Calculations on Ca5N2S2 (C2/m) with r2SCAN shifted to the HSE06 gap yield a refractive index at 589 nm nearly normal to the bc plane of 2.34, a nb(589 nm) of 2.40 and a refractive index n for 589 nm light polarised at 6° to the c axis of 2.42.
Calculations on Ir3Rh3Mo2 (Amm2) with r²SCAN yield a 11 component of the elastic stiffness tensor in Voigt notation of 625 GPa, a 12 component of the elastic stiffness tensor in Voigt notation of 203 GPa, a 13 component of the elastic stiffness tensor in Voigt notation of 203 GPa, a 22 component of the elastic stiffness tensor in Voigt notation of 579 GPa, a 23 component of the elastic stiffness tensor in Voigt notation of 201 GPa and a 33 component of the elastic stiffness tensor in Voigt notation of 571 GPa.
With r²SCAN, we obtain for Rh4Mg3Ge (I4/mmm) a Rh 4d orbital occupancy per atom of 8.7, a mean energy of the filled rhodium 4d states measured from the Fermi level of -2.19 eV, a Ge 4s orbital occupancy per atom of 1.4, a mean energy of the filled germanium 4s states measured from the Fermi level of -9.47 eV, a Ge 4p orbital occupancy per atom of 2.9 and a mean energy of the filled germanium 4p states measured from the Fermi level of -4.15 eV.
With r²SCAN, we obtain for VW2B2 (P4/mbm) a Vzz at the B nucleus of 0.24 ×10²¹ V/m², an EFG asymmetry parameter η at the B site of 0.11, an abs(CQ) for B of 0.239 MHz and a highest B NQR frequency of 0.120 MHz.
Calculations on Pu2MnBa3O9 (P-3m1) with r2SCAN+U shifted to the HSE06 gap yield a calculated offset of the absorption onset above the band gap of 0.12 eV, a photon energy hν at the 10 per micron onset of direct absorption of 2.25 eV, a direct optical absorption coefficient α at λ = 589 nm of 0.55 per μm and a η_max of an ideal 0.5 μm thick solar cell (direct transitions only) of 19.5 %.
With r²SCAN, we obtain for In2Ni2Ca (C2/m) a partial DOS of Ca 3d states at EF per eV and Ca atom of 0.25, a partial DOS of Ni 3d states at EF per eV and Ni atom of 0.69, a partial DOS of In 5s states at EF per eV and In atom of 0.081 and a partial DOS of In 5p states at EF per eV and In atom of 0.43.
Calculations on Rb5PtO2Se (P4/mmm) with r2SCAN+rVV10 yield an unsigned on-site spin magnetic moment (Pt, w/ SOC) of 0.38 Bohr magnetons and an unsigned on-site spin magnetic moment (O, w/ SOC) of 0.20 Bohr magnetons.
With HSE06, we obtain for CsN3H8 (C222_1) a calculated smallest valence-to-conduction band separation at the same k-point of 3.61 eV and a calculated band gap with SOC of 3.61 eV.
With r²SCAN, we obtain for Cr2Ba2OSe2F2 (I4/mmm) a plasma energy ħω_p of 0.42 eV, a root mean square (RMS) electron velocity on the Fermi surface of 1.36 ×10⁵ m/s, an electrical resistivity times electron MFP of 425 ×10⁻¹⁶ Ω m², a minimum plasma frequency of 0.02 eV, a highest plasma frequency ωp in any direction of 0.52 eV and a product of bulk resistivity and mean free path (ρ0λ) along the optimal axis of 284 ×10⁻¹⁶ Ω m².
With r²SCAN, we obtain for PtRu2Y3 (P4/mmm) a 11 component of the elastic stiffness tensor in Voigt notation of 213 GPa, a 12 component of the elastic stiffness tensor in Voigt notation of 76.3 GPa, a 13 component of the elastic stiffness tensor in Voigt notation of 76.2 GPa, a 33 component of the elastic stiffness tensor in Voigt notation of 206 GPa, a 44 component of the elastic stiffness tensor in Voigt notation of 42.0 GPa and a 66 component of the elastic stiffness tensor in Voigt notation of 45.4 GPa.
Calculations on InAu4Cu3 (I4/mmm) with HSE06 yield a calculated band gap Eg of 0.00 eV.
Calculations on Zr3Te4 (C2/m) with r2SCAN+rVV10 yield a DOS at EF of 0.51 per eV per atom.
Calculations on Co2Fe2Y (I4/mmm) with r²SCAN yield a mean atoms-in-molecules (AIM) charge on Y of 1.70 e, a mean atoms-in-molecules (AIM) charge on Fe of -0.02 e and a mean atoms-in-molecules (AIM) charge on Co of -0.83 e.
Calculations on WLaN3 (Amm2) with r²SCAN yield a calculated band gap Eg of 0.00 eV. When WLaN3 (R3c) is measured, the band gap is 1.2 eV (powder).
With r2SCAN+rVV10, we obtain for the 119Sn Mössbauer effect in SnGe2I6 (C2/m) a Sn Mössbauer isomer shift with respect to CaSnO3 or SnO2 of 4.05 mm/s, a QS(Sn) of -0.11 mm/s, a Vzz at the Sn nucleus of 1.32 ×10²¹ V/m² and an EFG asymmetry parameter η at the Sn site of 0.15.
Calculations on Co6WV (P-6m2) with r²SCAN yield a mean atoms-in-molecules (AIM) charge on V of 1.15 e, a mean atoms-in-molecules (AIM) charge on W of 0.72 e and a mean atoms-in-molecules (AIM) charge on Co of -0.31 e.
Calculations on Tm2CeCs2S6 (C2/m) with r2SCAN+rVV10 yield a volume of 30.5 Å^3/atom.
With r²SCAN, we obtain for AmI2·2H2O (C2/c) a Vzz at the O nucleus of -13.2 ×10²¹ V/m², an EFG asymmetry parameter η at the O site of 0.81, an abs(CQ) for O of 8.20 MHz, a highest O NQR frequency of 2.24 MHz, a Vzz at the I nucleus of 10.1 ×10²¹ V/m² and an EFG asymmetry parameter η at the I site of 0.91.
Calculations on YGdCF2 (P3m1) with HSE06 yield a calculated smallest valence-to-conduction band separation at the same k-point of 1.93 eV.
With r2SCAN+U, we obtain for MgVO5P (P-1) a P–O nearest-neighbor distance of 1.53 Å, a V–O nearest-neighbor distance of 1.88 Å and a Mg–O nearest-neighbor distance of 1.92 Å.
Calculations on MoCrSr4O8 (C2/m) with r2SCAN+U yield a 46 component of the elastic stiffness tensor in Voigt notation of -3.5 GPa.
Calculations on ZnAu2Ni (P4mm) with r²SCAN yield a reflectivity at 450 nm of 54 %, a reflectivity at 550 nm of 59 %, a reflectivity at 633 nm of 62 % and a reflectivity at 650 nm of 62 %.
Calculations on Pt2VTa5 (P-4m2) with r²SCAN yield a μ_0M_s of 0.089 T and a spin polarization ratio at the Fermi level of 18 %.
With r²SCAN, we obtain for Au4Hf3 (I4/mmm) a 11 component of the elastic stiffness tensor in Voigt notation of 208 GPa, a 12 component of the elastic stiffness tensor in Voigt notation of 148 GPa, a 13 component of the elastic stiffness tensor in Voigt notation of 122 GPa, a 33 component of the elastic stiffness tensor in Voigt notation of 252 GPa, a 44 component of the elastic stiffness tensor in Voigt notation of 80.5 GPa and a 66 component of the elastic stiffness tensor in Voigt notation of 112 GPa.
With r²SCAN, we obtain for Ni12ScB6 (R-3m) an abs(CQ) for B of 0.613 MHz and a highest B NQR frequency of 0.320 MHz.
Calculations on Ga3IrCo2Zr3 (P-62m) with r²SCAN yield a mean atoms-in-molecules (AIM) charge on Zr of 1.53 e, a mean atoms-in-molecules (AIM) charge on Co of -1.24 e, a mean atoms-in-molecules (AIM) charge on Ir of -1.55 e and a mean atoms-in-molecules (AIM) charge on Ga of -0.19 e.
With r2SCAN+rVV10, we obtain for BiZr2Sb (P6_3/mmc) an average interband ε₂ between 800 and 2500 nm of 32.
With r²SCAN, we obtain for Al2Zr5Hf (Pbam) a reflectivity at 450 nm of 59 %, a reflectivity at 550 nm of 58 %, a reflectivity at 633 nm of 53 % and a reflectivity at 650 nm of 54 %.
Calculations on VTlBr2F (P4/mmm) with r2SCAN+U+rVV10 yield a calculated band gap Eg of 1.36 eV.
With r²SCAN, we obtain for LaSrSi3 (Cmcm) a color coordinate L* of 69, a CIELAB red-green coordinate a* of 4, a colour coordinate b* of 2 and a CIELAB chroma C* of 4.
Calculations on LiCo2Ge (Fm-3m) with r²SCAN yield a logarithmic volume derivative of the magnetic moment of 9.22 and a bulk modulus B of 130 GPa.
Calculations on Cr2TiO5 (Cmcm) with r2SCAN + SOC yield a MAE per unit volume of 0.042 MJ/m³, a MAE of 0.012 meV per magnetic atom and a magnetization due to electron spin of 0.79 T.